beta-GaS (P6₃/mmc, #194), initially P63/mmc by HSE06@PBE -> computed Eg^dir 2.544 eV [experiment: smallest direct gap 2.83 eV (single crystal, 298 K, E0 reflection peak at zone centre, possibly excitonic, same for both polarizations)]
anatase TiO₂ (I4₁/amd, #141), +2% [001] uniaxial strain by GW (G0W0@PBE) -> computed Eg^dir 4.061 eV [experiment: unstrained TiO2 (anatase, I41/amd): smallest direct gap 3.5 eV]
MgZnGe2O6 (R3), -1.6% uniaxial strain along [11-20] by PBE+D3(BJ) -> computed Eg^dir 2.793 eV
tetragonal KMgSb (P4/nmm, #129) by GGA-PBEsol -> computed Eg^dir 1.193 eV
orthorhombic CuTaS₃ (Pnma, #62), biaxially strained by -1% in the (001) plane by optB88-vdW -> computed Eg^dir 0.299 eV [experiment: unstrained CuTaS3 (Pnma): band gap 1.24 eV (photoluminescence)]
orthorhombic ZrSiO₄ (Cmmm, #65), at a pressure of 6 GPa by PBE0@PBE -> computed Eg^dir 4.109 eV
TiPtS₃Se, 2D sheet, at the lattice parameters of SnPtS₃Se by HSE03 -> computed Eg^dir 1.441 eV
trigonal InGaAlN₃ (P3m1, #156) by HSE06@PBE -> computed Eg^dir 1.558 eV
orthorhombic HfSn₃O₈ (Pmmm, #47), at a pressure of 6 GPa by GGA-PBE -> computed Eg^dir 1.192 eV
BiSbS₃, 2D sheet by GGA-PBE -> computed Eg^dir 1.327 eV
tetragonal Ca₃HfTiO₇ (I4mm, #107) by PBE0 -> computed Eg^dir 4.335 eV
Y4P2Te3 (P-43m) by DFT-LDA (remark: doubtful: the gap is so narrow that the bands may be crossed or inverted) -> computed Eg^dir 0.148 eV
tetragonal Pb₂TiSnO₆ (P4/mmm, #123), at the lattice parameters of Ca₂TiSnO₆ by GGA-PBE -> computed Eg^dir 1.811 eV
SnSi3O8 (Cmmm) by GW (G0W0@PBE) -> computed Eg^dir 5.768 eV
quartz-type AlAsO₄, at the lattice parameters of AlPO₄ by GGA-PBEsol -> computed Eg^dir 4.077 eV
hexagonal MgBeSe₂ (P6₃mc, #186) by GGA-PBEsol -> computed Eg^dir 2.502 eV
monoclinic WO3 (P21/c), -1.6% uniaxial strain along [001] by HSE06@PBE (remark: doubtful: the cells may differ in a second way, such as a distortion that only some of them made, so their differences needn't come from the stated change) -> computed Eg^dir 2.990 eV [experiment: unstrained WO3 (P21/c): smallest direct gap 3.5 eV (direct optical gap, photoelectrochemical)]
rhombohedral ordered Ga₀.₅Al₁.₅O₃ (R3, #146) by PBE0@PBE -> computed Eg^dir 7.098 eV [experiment: Ga0.5Al1.5O3 (alloy, R-3c): band gap 7.88 eV (film, XPS energy-loss onset)]
trigonal In₃GaSe₂S₂ (P3m1, #156) by r2SCAN+D3(BJ) -> computed Eg^dir 1.022 eV
orthorhombic Hf₂GeSiO₈ (Cmm2, #35) by HSE06@PBE -> computed Eg^dir 4.693 eV
cubic perovskite CsSnI₃, +2.4% [111] uniaxial strain by HSE06@PBE -> computed Eg^dir 0.839 eV
SiGe3 (P-4m2) by HSE -> computed Eg^dir 1.183 eV
orthorhombic GeSi₂O₆ (C222, #21) by GGA-PBE -> computed Eg^dir 4.739 eV
monoclinic In₂B₃N₃P₂ (Cm, #8), at a pressure of 5 GPa by GGA-PBEsol -> computed Eg^dir 0.864 eV
gamma-Si₃N₄, at a pressure of 8 GPa by PBE+D4 -> computed Eg^dir 3.538 eV [experiment: Si3N4 (Fd-3m) at ambient pressure: band gap 4.85 eV (powder, soft X-ray emission and absorption)]
monoclinic ordered Sn₀.₇₅Si₀.₂₅O₂ (C2/m, #12) by HSE -> computed Eg^dir 3.167 eV
As₂Se₃, 2D sheet, -0.8% uniaxial strain along the shortest lattice vector by GGA-PBEsol -> computed Eg^dir 1.620 eV
rhombohedral Li₂ZrWO₆ (R3, #146) by HSE06@PBE -> computed Eg^dir 5.085 eV
orthorhombic AlB₃N₄ (Amm2, #38) by rVV10 -> computed Eg^dir 2.690 eV
zinc-blende ZnS (F-43m), +1% uniaxial strain along [111] by rSCAN -> computed Eg^dir 2.656 eV [experiment: unstrained ZnS (zinc-blende, F-43m): band gap 3.67 eV (298 K, direct, optical absorption)]
Na4H3F (Pm-3m), -0.5% uniaxial strain along [110] by HSE06@PBE -> computed Eg^dir 5.904 eV
h-BN, ε_biax = +3% in the (0001) plane, all other strains zero by non-SCC DFTB+LJ (tight binding) -> computed Eg^dir 3.317 eV [experiment: BN (hexagonal (layered), P63/mmc): smallest direct gap 6.42 eV (film, 300 K, photocurrent excitation spectroscopy)]